CoSnF6 (R-3): calculated and measured properties

Volume
- calculated, r2SCAN+rVV10: 12.71 Å³/atom
- calculated, HSEsol: 13.8 Å³/atom
- calculated, SevenNet-0 (machine-learned potential): 14.6 Å³/atom
- calculated, PBE: 14.64 Å³/atom
- calculated, r2SCAN: 13.33 Å³/atom
- calculated, PET-OMat-S (machine-learned potential): 14.49 Å³/atom
- calculated, MACE-MPA-0 (machine-learned potential): 14.95 Å³/atom
- calculated, PBEsol: 13.6 Å³/atom
- calculated, r2SCAN+U: 13.41 Å³/atom
- calculated, HSE06: 14.58 Å³/atom
- calculated, N12: 13.87 Å³/atom
- expt.: 13.65 Å³/atom (diffraction)

Lattice constant c
- calculated, HSE06: 13.77 Å
- calculated, r2SCAN: 13.82 Å
- calculated, PBEsol: 13.77 Å
- expt.: 13.93 Å (powder, uncertain last digit)

Lattice constant a
- calculated, PBEsol: 5.231 Å
- calculated, HSE06: 5.418 Å
- calculated, r2SCAN: 5.129 Å
- expt.: 5.21 Å (powder, uncertain last digit)
- expt.: 5.211 Å (diffraction)